{"compound": "wurtzite ZnSe", "system": "-2% (0001) biaxial strain", "method": "PBE", "remark": "doubtful", "ε_s": 10.1, "measured": "unstrained ZnSe (F-43m): static permittivity = 9.1 (clamped)"}
{"compound": "Mg4STe3", "space_group": "#115", "method": "PBE", "ε_s": 8.0}
{"compound": "LiNiO6Cl", "space_group": "#149", "method": "PBE", "remark": "doubtful", "ε_s": 16.1}
{"compound": "K2MgH4 (potassium magnesium hydride)", "space_group": "#139", "system": "+1.2% (001) biaxial strain", "method": "PBEsol", "ε_s": 8.1}
{"compound": "α-Ga2O3", "method": "PBEsol", "ε_s": 15.0, "measured": "Ga2O3 (alpha, corundum, R-3c): static permittivity = 18.01 (film, along c, 300 K, infrared ellipsometry with LST relation)"}
{"compound": "GaAlN2 (gallium aluminum nitride)", "space_group": "#156", "method": "PBE", "ε_s": 9.7}
{"compound": "thortveitite-type In2Si2O7", "method": "PBEsol", "ε_s": 9.4}
{"compound": "CSi2O6", "space_group": "#5", "method": "PBE", "ε_s": 5.6}
{"compound": "SmSI-type HfNCl", "system": "+1.5% (0001) biaxial strain", "method": "PBE+D3(BJ)", "ε_s": 11.1}
{"compound": "MgZnSe2", "space_group": "R-3m", "method": "PBE", "remark": "doubtful", "ε_s": 47.8}
{"compound": "Ba2ZrTiO6", "space_group": "Fm-3m", "method": "PBE", "ε_s": 270.8}
{"compound": "Ga3Al2N5 (gallium aluminum nitride)", "space_group": "#119", "method": "PBE", "ε_s": 9.9}